Ga5Co4Rh (P4/mmm), uniaxial strain ∥ [001]: -0.5%; SevenNet-l3i5 (machine-learned potential); E(ε) − E(0) 0.081 meV atom⁻¹; uniaxial stress (+ tensile, − compressive) -0.422 GPa
CrSbO4 (Cmmm); HSE12s; net magnetic moment μ 0.5 μ_B/atom
CuSi2 (Fm-3m); RPA@PBEsol (remark: doubtful: it includes the strain energy of another functional's geometry); formation energy from the elements 0.3 eV atom⁻¹
MgS (P63mc); MACE-MPA-0 (machine-learned potential); atomic volume 23 A^3/atom; vs observed: MgS (Fm-3m): volume 17.61 Å³/atom (diffraction)
Ca4FeNi2C5 (C2/m); DFT-PBEsol (remark: not the ground state); calculated band gap 0.0 eV
NbZr2Hf2S10 (P3m1), P = 0.5 GPa; r2SCAN+D3(BJ); average DOS within approximately ±0.4 eV of the Fermi level 0.192 states/eV per atom
Zr2ZnAl (Pmmm); DFT (LDA); atomic volume 18 A^3/atom
Y2Ga4ScAlN8 (Amm2); DFT (r2SCAN); atomic volume 13 A^3/atom
Mn2Ca3N4 (C2/m), spin-polarized, FM; SOGGA (remark: doubtful: it includes the strain energy of another functional's geometry); formation energy from the elements -0.8 eV atom⁻¹
AlNi2V (P4/mmm), -1% isotropic strain within the (001) plane; DFT (r2SCAN); lowest optical phonon frequency at Γ (imaginary shown as negative) 167.1 1/cm
InScCu2O4 (R-3m); hybrid DFT (HSE06); K0 143 GPa
Sc2O3 (C2/m), +1.2% [001]/[010] shear strain; DFT-PBEsol; harmonic mean of the directional hole effective masses 2.508 m0; E(ε) − E(0) 0.360 meV atom⁻¹; shear stress σs 0.794 GPa
Sn3GeTe4 (Pmmm); PET-OMat-S (machine-learned potential); atomic volume 31 A^3/atom
WZr2Si2 (P4/mbm); LDA+SOC; formation energy from the elements -0.8 eV atom⁻¹
TiFe2In (P4/mmm); r2SCAN+SOC (remark: doubtful); net magnetic moment μ 0.7 μ_B/atom
Mg2Sn2PbTe5 (I4mm), uniaxial strain ∥ [110]: +3%; DFT-PBEsol; atomic volume 31 A^3/atom
Cu2Li2O3 (I41/amd); DFT-PBEsol (remark: doubtful); average DOS within approximately ±0.4 eV of the Fermi level 0.438 states/eV per atom
tetragonal TiBaO3 (P4mm), uniaxial strain ∥ [110]: +2.4%; DFT (LDA); atomic volume 12 A^3/atom; vs observed: unstrained TiBaO3 (P4mm): volume 12.86 Å³/atom (diffraction)
Si2C3 (C2/m), uniaxial strain ∥ [100]: +2%; DFT-PBEsol; conduction-band effective mass 0.57 m0
CCl3F3Si (C2/m); HSE06+D3; atomic volume 22 A^3/atom; vs observed: volume 21.24 Å³/atom (diffraction)
SnAlTi4C2 (P-6m2), same cell size and shape as Ti4AlGeC2; DFT (LDA); average DOS within approximately ±0.2 eV of the Fermi level 0.314 states/eV per atom
VNbS2Se2 (P-3m1); r2SCAN+rVV10; average DOS within approximately ±0.2 eV of the Fermi level 0.551 states/eV per atom; spin polarization P close to the Fermi level 39.47 %; largest single-site spin moment (m_max) 1.278 Bohr magnetons; orbital moment m_orb of the most strongly magnetic element -0.024 Bohr magnetons
SrNa2Se2 (P-3m1); GLLB-SC; harmonic mean of the directional hole effective masses 0.905 m0
SnLa3N2 (I4/mmm), P = 1 GPa; DFT-PBEsol; calculated band gap 0.0 eV
AlPd2Y (P63/mmc), +1% isotropic strain within the (0001) plane; r2SCAN-L; average DOS within approximately ±0.2 eV of the Fermi level 0.575 states/eV per atom; E(ε) − E(0) 1.919 meV atom⁻¹; mean biaxial stress (tension positive) 1.783 GPa
GaAl2Zn3Au3Ti3 (P-1), P-1 site ordering, fraction of unlike pairs = 56%; PET-OMAD-S (machine-learned potential); total energy with respect to the P-1 configuration with 67% unlike-atom pairs -1.277 meV atom⁻¹
Ni3Pd2Co2 (Cm); DFT (r2SCAN); calculated band gap 0.0 eV
TiAlAgSe4 (I-4); DFT-PBEsol (remark: doubtful); harmonic mean of the directional hole effective masses 1.077 m0
Cu2LaMgSb2 (P-3m1); DFT-PBEsol; formation energy from the elements -0.5 eV atom⁻¹
MoAs (P63/mmc); PET-OMat-S (machine-learned potential); shear modulus (VRH average) 96.39 GPa; polycrystalline Young's modulus (Hill) 243.2 GPa; Voigt-Reuss-Hill Poisson ratio ν_VRH 0.262; speed of sound (longitudinal, polycrystalline) 5.854 km s⁻¹; polycrystalline shear wave velocity 3.326 km s⁻¹; θD from elastic constants 434.3 K
rock-salt ScP (Fm-3m); AM05; average DOS within approximately ±0.2 eV of the Fermi level 0.132 states/eV per atom
AmOCl, two-dimensional structure; DFT-PBEsol; largest single-site spin moment (m_max) 5.297 Bohr magnetons